Calculated properties

Compound  Space group  System  Method  Remark  Result  lab value
MnFeNiO₄  Imma, No. 74  at a pressure of 2.5 GPa  DFT (PBEsol)  -  longest center-to-vertex distance in the Fe coordination polyhedron 1.890 Å; volumetric change -1.253 %  -
rutile MoO2  P42/mnm  -  MACE-MPA-0 (machine-learned potential)  -  V/N 12.2 Å^3/atom  volume = 11.02 Å³/atom (diffraction)
TiSn3S4Se4  P3m1  +1.5% biaxial strain in the (0001) plane  PBE+D3(BJ)  -  V/N 23.6 Å^3/atom  -
LaScAl₂O₆  Imm2, No. 44  +4.5% biaxial strain in (010), no Poisson relaxation  PET-OMat-S+D3(BJ) (machine-learned potential)  -  energy relative to the unstrained structure 54.42 meV per atom; mean biaxial stress (tension positive) 16.74 GPa  -
BaSrCd₄Sb₄  P2/m, No. 10  -  PET-OMat-S (machine-learned potential)  -  compression modulus 36 GPa  -
AlNbAs₂Br₂  -  sheet, under an in-plane biaxial strain of +1.6%  DFT (PBE)  doubtful  ionization potential (IP) 5.64 eV  -
TiTaO₄  Pmn2₁, No. 31  -  DFT (PBE)  -  formation energy -2.82 eV/atom  -
SnSi₁₁  C222, No. 21  -  PET-MAD-S 1.6 (machine-learned potential)  -  V/N 16.4 Å^3/atom  -